Computed values

Crystal	Space group	Case	Theory	Remark	Result	expt.
VW₂Mo₅	No. 139	(100) face, half a plane of Mo termination above VW₂Mo	r²SCAN	-	electron work function 3.57 eV	-
CaAg2O4	I41/a	interstitial O	r2SCAN with HSE06 band edges	-	N_unpaired (q = +1) 1; N_unpaired (q = 0) 0.00	-
Cu3Au-type Mg₃In	-	(100) face, MgIn termination above 2 Mg	r²SCAN	-	electron work function 3.94 eV	-
AgHg₂AlS₄	No. 121	Ni-for-Al substitution (NiAl), growth conditions giving the lowest defect formation energy	r2SCAN with HSE06 band edges	further charges may be stable	formation energy in the +3 charge state with the Fermi level at the valence band maximum 0.59 eV; formation energy in the +2 charge state with the Fermi level at the valence band maximum 0.99 eV; formation energy in the +1 charge state with the Fermi level at the valence band maximum 0.80 eV; formation energy in the 0 charge state with the Fermi level at the valence band maximum 0.75 eV; formation energy in the -1 charge state with the Fermi level at the valence band maximum 1.76 eV; formation energy in the -2 charge state with the Fermi level at the valence band maximum 3.92 eV	-
La₁₁V₄O₂₆	No. 2	(001) face, O termination above La and O	r²SCAN	-	electron work function 2.84 eV	-
ZnGa₃ON₃	No. 1	O monovacancy (VO), 1a site at (0.48, 0.48, 0.7)	r2SCAN with HSE06 band edges	further charges may be stable	zero-phonon line for electron capture in charge state +2 1.68 eV; Franck–Condon shift for electron capture at charge +2 0.90 eV; mean phonon energy E_ph for capture of an electron by the +2 charge state 38 meV; lower limit on the Huang–Rhys factor for electron capture by a center of charge +2 23.9; classical CC-diagram barrier to nonradiative electron trapping by a defect of charge +2 0.17 eV; luminescence band maximum for radiative capture of an electron by the defect with charge +2 0.79 eV	-
MgHg₂S₃	No. 36	H interstitial (Hᵢ)	r2SCAN+rVV10 with HSE06 band edges	-	(+/0) defect level above the top of the valence band 1.74 eV; (+/0) defect level below the bottom of the conduction band 0.01 eV	-
diamond-cubic Ge	No. 227	defect pair of a vacancy and N on a lattice site (VGe–NGe)	r²SCAN	-	(0/-) defect level above the top of the valence band 0.05 eV; (-/2-) defect level above the top of the valence band 0.26 eV; (2-/3-) defect level above the top of the valence band 0.47 eV	-
K₂MgH₄	No. 139	Sm-for-K substitution (SmK), chemical potentials set by the host's decomposition products	r2SCAN with HSE06 band edges	-	formation energy (E_F = E_g/2) -0.32 eV	-
Ba₂LaTaO₆	No. 14	K-for-Ba substitution (KBa)	DD-RSH-CAM	-	(+/-) defect level above the top of the valence band 1.78 eV; (+/-) defect level below the bottom of the conduction band 4.54 eV	-
Ca2SiO3(OH)2	Pbca	(001) surface, ending in half a plane of O over H, O, Si, Ca, 2 O and H	r²SCAN	-	surface energy 1.07 J m⁻²	-
Bi₂Se₃	No. 11	(101) face, Bi₂Se₃ termination above Bi₂Se₃, from the bulk band edges	HSE06	-	ionization potential (IP) 5.44 eV	-
SiC	No. 156	P-for-Si substitution (PSi), Wyckoff position 1b at (1/3, 2/3, 0.6), growth conditions that minimize the defect formation energy	r2SCAN with HSE06 band edges	-	formation energy (E_F = E_g/2) -0.10 eV	-
Li2HPO3·H2O	P21/c	interstitial H, in equilibrium with the phases into which the crystal would decompose	r2SCAN+rVV10 with HSE06 band edges	-	formation energy in the +1 charge state with the Fermi level at the valence band maximum -3.06 eV; formation energy in the 0 charge state with the Fermi level at the valence band maximum 2.10 eV; formation energy in the -1 charge state with the Fermi level at the valence band maximum 5.70 eV	-
VTe4	P4/mcc	(110) surface, ending in Te over Te and V	r2SCAN+rVV10	-	surface energy 0.28 J m⁻²	-
Mn2VSbO6	P21/c	(10-1) surface, ending in half a plane of O over half a plane of O and O	r2SCAN+U	-	vertical relaxation of surface oxygen (negative towards the centre of the slab) -0.24 Å	-
Ag2MgSnSe4	I-4	(112) surface, ending in Se (out of 4 Se) over Ag2MgSn, from the bulk band edges	r2SCAN+rVV10	-	electron affinity 5.89 eV	-
La₄AsS₃	No. 139	(101) face, LaS termination above LaS and LaAs	r2SCAN+rVV10	-	electron work function 1.95 eV	-
SmCrGe₃	No. 194	(101̄1) face, 2 Ge termination above Cr and, on the other side, Ge termination above Sm	r²SCAN	-	γ_avg 1.04 J m⁻²; azimuthally averaged mean surface stress (tensile > 0) 1.1 N/m	-
Ti₂AlC MAX phase	No. 194	Bi in dilute solid solution	r²SCAN	it replaces Al	heat of solution ΔH_sol at the solubility limit -0.55 eV; volume change ΔV 3.8 Å³ per solute atom	-
RhAl0.25Mn0.75	Pm-3m	random alloy	r²SCAN	-	formation energy from the elements -0.62 eV/atom	-
C₁₇H₁₃CuN₃O₆	No. 5	-	HSE06	-	calculated single-layer band gap 3.28 eV	-
CaₓCe₁₋ₓRh₂ (x = 0.5)	No. 227	random solid solution	r²SCAN	-	formation energy from the elements -0.61 eV/atom	-
NiV2O6	P-1	-	r2SCAN+U	-	cell volume per atom 10.9 Å³/atom	volume 10.88 Å³/atom (diffraction)